plutonium monosilicide (Pnma, #62)
functional: PBEsol
cell parameter a: 7.812 angstrom
lattice parameter b: 3.810 angstrom
c: 5.622 angstrom
ρ_calc: 10.80 g/cm³
average nearest-neighbor distance: 2.673 angstrom
shortest interatomic contact: 2.403 angstrom
experiment: a = 7.933, b = 3.847, c = 5.727 Å (diffraction, on the paper's own axes), density 10.15 g/cm³ (FeB type, from X-ray cell)

La2Au (Pnma, #62), Ni dopant on an Au site, 1 in every 8 substituted
functional: r²SCAN
cell parameter a: 7.462 angstrom
lattice parameter b: 5.160 angstrom
c: 9.389 angstrom
average distance from the dopant site to its 7 nearest neighbors: 3.023 angstrom
lattice volume change on a per-atom basis: -1.559 %

cubic zirconium(IV) nitride, Mg dopant on a Zr site, 1 in every 12 substituted
functional: r²SCAN
cell parameter a: 6.756 angstrom
average distance from the dopant site to its 8 nearest neighbors: 2.386 angstrom
lattice volume change on a per-atom basis: -0.930 %

fcc nickel, Hf substitutional, 1 in every 27 substituted
functional: r²SCAN
cell parameter a: 3.514 angstrom
average distance from the dopant site to its 12 nearest neighbors: 2.531 angstrom
lattice volume change on a per-atom basis: 3.069 %

CaNi3Cu2 (P6/mmm, #191), Co dopant on a Ni site, 1 in every 18 substituted
functional: r²SCAN
cell parameter a: 4.917 angstrom
c: 3.959 angstrom
average distance from the dopant site to its 8 nearest neighbors: 2.449 angstrom
lattice volume change on a per-atom basis: 0.529 %

ZrCo5 (F-43m, #216)
functional: r²SCAN
cell parameter a: 6.716 angstrom

Cs2Li2HfSe4 (C222, #21), Ba dopant on a Cs site, 1 in every 8 substituted
functional: r²SCAN
cell parameter a: 6.326 angstrom
lattice parameter b: 14.12 angstrom
c: 6.343 angstrom
average distance from the dopant site to its 16 nearest neighbors: 3.976 angstrom
lattice volume change on a per-atom basis: -2.125 %

La2NiPtO6 (C2/m, #12), Cr dopant on a Ni site, 1 in every 4 substituted
functional: r²SCAN
remark: not the ground state
cell parameter a: 9.701 angstrom
lattice parameter b: 5.519 angstrom
c: 5.678 angstrom
average distance from the dopant site to its 6 nearest neighbors: 1.990 angstrom
lattice volume change on a per-atom basis: 0.178 %